{"formula": "Ba3O9Ta2Ti", "sg": "P-3m1, no. 164", "xc": "PBEsol+DMFT", "highest long-lived on-site d-electron moment in the paramagnetic (PM) phase [Bohr magnetons]": 0.406, "max. instantaneous d moment [Bohr magnetons]": 1.374, "quasi-particle mass in units of the bare band mass": 1.367}
{"formula": "HgZn6Te7", "sg": "P1", "case": "neutral Te vacancy (site 2 of 7), 28-atom cell", "xc": "PBEsol+U", "calculated widest band gap in the vicinity of the Fermi level [eV]": 1.034, "calculated energy gap between occupied and unoccupied states [eV]": 1.034}
{"formula": "Fe3Ge", "sg": "Cmcm", "xc": "r2SCAN meta-GGA", "D(E) averaged from about 0.4 eV below to about 0.4 eV above EF [states/eV per atom]": 0.547, "spin polarization near the Fermi level [%]": -21.32, "largest atomic spin magnetic moment [Bohr magnetons]": 2.504, "experiment": "Fe3Ge (Pm-3m): ordered moment = 2.2 μB (for Fe, by magnetisation measurements)"}
{"formula": "Sr3Sn5", "sg": "Cmcm", "xc": "r2SCAN meta-GGA", "Debye temperature ΘD from the average sound velocity [K]": 203.7}
{"formula": "CaCo4P2", "sg": "P42/mnm, no. 136", "case": "Zr_{Ca}, 1/4 substitution", "xc": "PBEsol+DMFT", "highest long-lived on-site d-electron moment in the paramagnetic (PM) phase [Bohr magnetons]": 0.240, "max. instantaneous d moment [Bohr magnetons]": 1.422}
{"formula": "Fe3Pt", "sg": "R-3m, no. 166", "xc": "PBEsol+DMFT", "highest long-lived on-site d-electron moment in the paramagnetic (PM) phase [Bohr magnetons]": 2.350, "max. instantaneous d moment [Bohr magnetons]": 2.653}
{"formula": "beta-CeOPZn", "case": "V_{P}×, 32-atom cell, chemical potentials of the pure elements", "xc": "GGA-PBEsol", "E_f [eV]": 2.59}
{"formula": "MoNTa", "sg": "Cm, no. 8", "case": "C_{N}, 1/12 substitution", "xc": "HISS", "D(E) averaged from about 0.4 eV below to about 0.4 eV above EF [states/eV per atom]": 0.443}